Calculated properties

Formula  Symmetry  Case  Functional  Remark  Result  measured
SnBiSbTe4  -  sheet, +3% uniaxial strain in its plane, at right angles to a shortest lattice vector, other dimensions held  HSE06@PBE  -  ionization potential 5.29 eV  -
As2In3Sb  P3m1, no. 156  -  PET-OMAD-S (machine-learned potential)  -  ΔE_f -0.14 eV atom⁻¹  -
MnCoNi2  Pmmm  -1.5% uniaxial strain along [001]  WC  -  net magnetic moment μ 0.00 μ_B/atom  -
anatase hafnium(IV) oxide  -  -  PBEsol  without LO-TO splitting  highest optical phonon frequency at Γ 656 cm^-1  HfO2 (P21/c): highest zone-centre phonon 773 cm⁻¹ (Raman scattering)